DFT results

Compound	Space group	Case	Theory	Result	experiment
TiV<sub>2</sub>NbO<sub>8</sub>	Pmmm	under 20 GPa pressure	PBE	net magnetic moment μ 0.23 μB per atom	-
lead(II) selenide	-	freestanding sheet, uniaxial strain of -0.5% in the sheet plane, transverse to the shortest primitive vector	GFN1-xTB (tight binding)	lowest zone-center optical phonon frequency (negative if imaginary) 42.62 1/cm	-
L12 Pt<sub>3</sub>Mn	Pm-3m	ferromagnetic (001) planes stacked antiferromagnetically	PBE	cell parameter a 3.928 Å; theoretical density 17.54 g/cm^3; mean distance to the closest neighbouring atom 2.774 Å	Pt3Mn (Pm-3m): a = 3.897 Å (diffraction)
ordered Hf<sub>0.25</sub>Ti<sub>0.75</sub>O<sub>2</sub>	Cmmm	-0.75% isotropic strain within the (010) plane	PBE	computed E<sub>g</sub>^dir 2.036 eV	-
gamma-nickel(II) orthosilicate	-	ferromagnetic (001) planes stacked antiferromagnetically	PBEsol	largest single-site spin moment (m<sub>max</sub>) 1.560 Bohr magnetons; energy with respect to the ferromagnetically initialized state 21.56 meV per Ni atom	Ni2SiO4 (Pnma): ordered moment = 2.03 μB (for Ni, 2 K, neutron powder diffraction)
ordered Mg<sub>0.125</sub>Zn<sub>0.875</sub>O	Pm	+1.6% isotropic strain within the (010) plane	rigid-ion Morse (force field)	strain-induced change in total energy 3.037 meV per atom; average in-plane stress (σ<sub>xx</sub> + σ<sub>yy</sub>)/2 (tensile > 0) 2.712 GPa	-
TiAu<sub>2</sub>	I4/mmm	+0.8% isotropic strain within the (001) plane	PBE	net magnetic moment μ 0.10 μB per atom	-
PbCdGeTe4	I-4	-	PET-MAD-S 1.6 (machine-learned potential)	atomic volume 39.0 Å^3/atom	-
ordered Mg<sub>0.5</sub>Zn<sub>0.5</sub>Se	R3m	under uniaxial strain of +1% in the [11-20] direction	PET-OMat-S+D3(BJ) (machine-learned potential)	strain-induced change in total energy 0.444 meV per atom; uniaxial stress (+ tensile, − compressive) 0.574 GPa	-
BaCdCr<sub>4</sub>O<sub>8</sub>	Imm2	-	PBE+U	largest single-site spin moment (m<sub>max</sub>) 2.940 Bohr magnetons	-
ordered Hf<sub>0.75</sub>Zr<sub>0.25</sub>N	Cmmm	under uniaxial strain of +1% in the [001] direction	PBE	cell parameter a 6.408 Å; unit-cell parameter b 9.094 Å; c 3.249 Å; theoretical density 11.98 g/cm^3; mean distance to the closest neighbouring atom 2.259 Å; shortest Zr–X distance (X in the first shell) 2.307 Å	-
ordered Mg<sub>0.5</sub>Zn<sub>0.5</sub>O	P3m1	-	PBEsol	hole effective mass m<sub>h</sub>* harmonically averaged over directions 0.870 m0	-
NiSi2	Fm-3m	-0.8% uniaxial strain along [001]	LDA	lowest zone-center optical phonon frequency (negative if imaginary) 312.2 1/cm	-
Lu2ScAlO6	I4/m	-	PBEsol	CBM effective mass 0.93 m0	-
Sr2LuV3O8	P4mm	-	r2SCAN	largest single-site spin moment (m<sub>max</sub>) 1.880 Bohr magnetons	-
LaLuF<sub>6</sub>	P2/m	under uniaxial strain of +1.6% in the [010] direction	PBE	distance from lanthanum to the furthest atom in its first coordination sphere 2.468 Å; average lateral strain -0.322 %	-